DFT results

Q: What does hybrid DFT (HSE06) give for Lu3PbC in Pm-3m (on the lattice of Lu3SnC)?
A: The D(E) averaged from about 0.2 eV below to about 0.2 eV above EF is 0.343 states/eV per atom.

Task: estimate the PET-MAD-S 1.6 (machine-learned potential) result for calcium scandate in #62 (pressure: 20 GPa).
Answer: mean atomic volume 10 Å³ per atom
Measurements on CaSc2O4 (Pnma) at ambient pressure find a volume of 12.20 Å³/atom (diffraction).